Calculated properties

| crystal | space group | theory | result | observed |
|---|---|---|---|---|
| L12 YPt3 | Pm-3m | PBE+D3 | a 4.073 angstrom | a = 4.075 Å (ordered Cu3Au type) |
| CaGa2O4 | Pna21 | revPBE | a 10.508 angstrom; b 7.968 angstrom; c-axis length 9.347 angstrom | a = 10.189, b = 7.725, c = 9.032 Å (diffraction, on the paper's own axes) |
| LiCa$_3$OsO$_6$ | R-3c | RPBE | a 9.462 angstrom; c-axis length 10.959 angstrom | a = 9.274, c = 10.78 Å (290 K, diffraction) |
| B2 MgAg | Pm-3m | HSE06+D3 | a 3.244 angstrom | a = 3.31 Å (β', powder, 295 K, slightly Ag-rich, 17.34 wt% Mg, X-ray diffraction) |